[r2SCAN+D3(BJ)] HfMo2Se8 [P-3m1] (remark: doubtful): average electron effective mass = 0.76 m₀
[PET-MAD-S 1.6 (machine-learned potential)] Rh8Cu [I4/mmm]: average volume per atom = 14 A^3/atom
[B3LYP] CdHgZn4O6 [P3m1]: calculated direct gap E_g,dir = 0.940 eV
[HSE06] strontium metaniobate (SrNb2O6) [P-31m]: calculated direct gap E_g,dir = 5.408 eV, median optical transition energy = 9.842 eV; vs lab value: SrNb2O6 (P21/c): band gap = 4.18 eV (powder, UV-vis diffuse reflectance absorption edge)